Simulation summary

Calculations on the YMnSi(100) surface [P4/nmm, #129] (3.9 Å film) with DFT (PBEsol) yield a magnetic moment of 0.59 μB/atom.
Calculations on hexagonal diamond Sn with DFT (PBE) yield a volume of 36.7 A^3/atom. In experiments on Sn (I41/amd), the volume is 27.06 Å³/atom (298 K, diffraction).
With DFT (PBE), we obtain for TiPtSi [F-43m, #216] (remark: doubtful) a mean high-frequency relative permittivity of 18.27 and a n_avg (long-wavelength limit, mean over directions) of 4.275.
With HSE06@PBE, we obtain for the ordered KCl0.5Br0.5(110) surface [P4/mmm, #123] (13.1 Å film) a theoretical lowest direct band-gap energy E_dir of 5.732 eV.
With DFT (PBE), we obtain for CoFe2O4 [Fd-3m] (remark: doubtful) a DOS near EF (about ±0.4 eV) of 0.750 states/eV per atom and a DOS spin polarization near EF of -94.76 %.
Calculations on the CuP2(001) surface [P21/c, #14] (7.0 Å film) with DFT (PBE) yield a specific surface energy of 1.15 J/m^2.
Calculations on the Mn_{Ag} defect in rock salt AgCl [Fm-3m, #225] (1 in 16) with DFT (PBE) (remark: doubtful: the moment doesn't fit the electron count, so bands are partly filled on this k-mesh) yield a cell spin magnetic moment of 4.963 μ_B and a maximum spin magnetic moment on a single atom of 4.549 μ_B.
With optB86b-vdW, we obtain for the neutral Vac_{Hf} defect in tetragonal HfO2 (under -3% of biaxial strain in the (001) plane, 24-atom cell, O-rich) (remark: doubtful: it includes the strain energy of another functional's geometry) a formation energy E_f of 5.23 eV.
With DFT (PBE), we obtain for CuPt-ordered In0.5Ga0.5P a volume of 23.6 A^3/atom.
Calculations on the rock salt LuBi(001) surface (18.4 Å film) with r2SCAN meta-GGA yield a specific surface energy of 0.54 J/m^2.
Calculations on the (11-20) surface of CuPt-ordered InAlP2 [R3m] (4.0 Å film) with HSE03 yield a theoretical lowest direct band-gap energy E_dir of 2.722 eV. In experiments on In0.5Al0.5P (zincblende random alloy, F-43m), the smallest direct gap is 2.6 eV (film, low-temperature optical absorption).
Calculations on the (010) surface plane of nisbite (NiSb2) (9.5 Å film) with DFT (PBE) yield a DOS near EF (about ±0.2 eV) of 0.548 states/eV per atom.
Calculations on the neutral Mg_{Ge} defect in MgGeN2 [P3m1, #156] (36-atom cell, from the pure elements) with PBE+D3(BJ) (remark: doubtful: it includes the strain energy of another functional's geometry) yield a formation energy E_f of 0.24 eV.
With r2SCAN meta-GGA, we obtain for InAlN2 [R-3m] a unit-cell parameter a of 3.076 Å and a c of 15.29 Å.
Calculations on the (11-20) surface of Si3C [P3m1] (10.1 Å film) with PET-OMat-S (machine-learned potential) yield a specific surface energy of 0.59 J/m^2.
With DFT (PBE), we obtain for In2Ga2AlSb5 [R3m, #160] a formation energy from the elements of -0.12 eV atom⁻¹.